Li2TiWF12 (space group R-3m, No. 166), +3% biaxial strain in the (0001) plane by PBE+D3(BJ) (remark: doubtful) -> reciprocal of the direction-averaged inverse hole effective mass 6.830 m_0
WMoO4 (space group Cm) by PBE+D3(BJ) -> reciprocal of the direction-averaged inverse hole effective mass 0.478 m_0, G_VRH 59.81 GPa, Hill Young's modulus EH 151.0 GPa, Poisson's ratio (Voigt–Reuss–Hill average) 0.263
Ga4Se3S, atomically thin sheet, +0.5% biaxial strain in its plane by DFT (PBEsol) -> electron affinity χ 3.89 eV
HfTiSi2 (space group Pmc21, No. 26), -3% uniaxial strain along [010], other dimensions held by WC -> density of states N(E) averaged over approximately EF ± 0.2 eV 0.250 states/eV per atom
rutile-type vanadium(II) fluoride by PET-OMat-S (machine-learned potential) (remark: without LO-TO splitting) -> highest Γ-point phonon frequency 477 cm-1
α-calcium by MEAM (force field) -> average volume per atom 43.4 Å^3/atom; vs experiment: volume = 43.93 Å³/atom (298 K, diffraction)
Au3AsSe3 (space group R3c, No. 161) by DFT (PBEsol) -> average volume per atom 22.2 Å^3/atom
cadmium germanium phosphide chalcopyrite by DFT (r2SCAN) -> m.p. 1068 K; vs experiment: melting point = 1073 K (chalcopyrite)
In3GaS4 (space group Cmmm, No. 65) by DFT (PBEsol) -> density of states N(E) averaged over approximately EF ± 0.2 eV 0.344 states/eV per atom
CuGaS2 (space group P4/mmm), +3% uniaxial strain along [001] by DFT (LDA) -> average volume per atom 15.2 Å^3/atom; vs experiment: unstrained CuGaS2 (I-42d): volume = 18.72 Å³/atom (diffraction)
MoReSe4 (space group P-6m2, No. 187) by rev-vdW-DF2 -> density of states N(E) averaged over approximately EF ± 0.2 eV 0.532 states/eV per atom
VPBr (space group P-6m2, No. 187) by DFT (LDA) (remark: doubtful) -> density of states N(E) averaged over approximately EF ± 0.2 eV 0.627 states/eV per atom
tin dioxide (SnO2) (space group P63/mmc, No. 194) by DFT (LDA) -> effective mass of electrons 0.27 m_0; vs experiment: SnO2 (rutile, P42/mnm): electron mass = 0.24 m_e
zinc-blende aluminum antimonide, -4.5% biaxial strain in the (001) plane, other dimensions held by DFT (PBE) -> reciprocal of the direction-averaged inverse hole effective mass 0.197 m_0, ΔE vs. the undeformed cell 48.45 meV/atom, average of the two in-plane principal stresses (tension taken as positive) -6.254 GPa; vs experiment: unstrained AlSb (F-43m): hole mass = 0.4 m_e (mean value)
Ba2SrTi3O9 (space group Cmmm), at 20 GPa by DFT (PBEsol) -> average volume per atom 11.2 Å^3/atom
Na2PdC2 (space group P-3m1, No. 164), +2% biaxial strain in the (0001) plane by DFT (PBEsol) (remark: doubtful) -> static dielectric constant 13.1
Mn4Ni3Pd (space group Im-3m, No. 229), at 4 GPa by DFT (LDA) -> a 5.677 Å, theoretical density 9.117 g/cm^3, average nearest-neighbor distance ⟨dNN⟩ 2.458 Å, d_min(Mn–first shell) 2.458 Å, longest Mn bond length in the first coordination shell 2.458 Å, volumetric strain -2.061 %
rubidium (Rb) (space group Im-3m, No. 229), +2% uniaxial strain along [001] by RPBE -> average volume per atom 100.4 Å^3/atom; vs experiment: unstrained Rb (Im-3m): volume = 88.37 Å³/atom (77 K, diffraction)
niobium phosphide (NbP) (space group I41md, No. 109) by PET-OMAD-S (machine-learned potential) -> C44 91.16 GPa, Poisson's ratio (Voigt–Reuss–Hill average) 0.276, longitudinal sound velocity vl (polycrystalline) 6.752 km s⁻¹, polycrystalline shear wave velocity 3.757 km s⁻¹, θD^el 498.8 K; vs experiment: C44 = 109 GPa (tetragonal non-centrosymmetric, single crystal, 77 K, ultrasound pulse-echo)
In6GaAlN8 (space group P3m1), -1.5% uniaxial strain along [0001] by DFT (PBEsol) -> average volume per atom 14.1 Å^3/atom
c-hafnium oxide by HSE06@PBE -> calculated band gap Eg 5.60 eV; vs experiment: HfO2 (monoclinic, P21/c): band gap = 5.7 eV
AuSbTe2O8 (space group P2) by DFT (LDA) -> calculated min. direct gap 0.647 eV
tetragonal tungsten trioxide (space group P4/ncc, No. 130) by CHGNet 0.3.0 (machine-learned potential) (remark: doubtful) -> average volume per atom 14.5 Å^3/atom; vs experiment: volume = 13.74 Å³/atom (diffraction)
ZrTa3Si4 (space group Pmm2, No. 25) by DFT (PBE) -> average volume per atom 16.5 Å^3/atom